[vdW-DF2] orthorhombic Ni3O8V2 [Cmce, #64]: elastic stiffness c33 = 197 GPa, elastic stiffness c44 = 56.8 GPa, elastic stiffness c66 = 54.3 GPa
[rVV10] TmIn3 [Pm-3m]: lattice constant a = 4.652 Å [experiment: a = 4.455 Å (diffraction)]